Calculated properties

| compound | symmetry | case | method | remark | result | lab value |
|---|---|---|---|---|---|---|
| hexagonal TaTiCN | P-6m2 | - | SevenNet-0 (machine-learned potential) | without LO-TO splitting | highest phonon wavenumber at q = 0 (without LO–TO splitting) 626 cm-1 | - |
| monoclinic ZrIr2SSe5 | Cm | at 1.5 gigapascals | r2SCAN+rVV10 | - | cell parameter a 13.39 Å; cell parameter along the b axis 3.633 Å; cell length c 7.993 Å; ρ 8.079 g/cc; avg. NN distance r_NN 2.473 Å; shortest Se–neighbor distance in the first coordination shell 2.487 Å | - |
| MoIrCuAl3 | P2/m | - | DFT (PBEsol) | - | ρ 7.090 g/cc; avg. NN distance r_NN 2.595 Å; cell parameter a 5.223 Å; cell parameter along the b axis 4.259 Å; cell length c 5.227 Å; β (conventional cell) 119.4 deg | - |
| delafossite AgAlO2 | R-3m | +2.4% biaxial strain in the (10-10) plane, other dimensions held | B1WC | - | calculated energy gap 2.6 eV | unstrained AgAlO2 (3-layer polytype, R-3m): band gap = 3.2 eV (powder, diffuse reflectance) |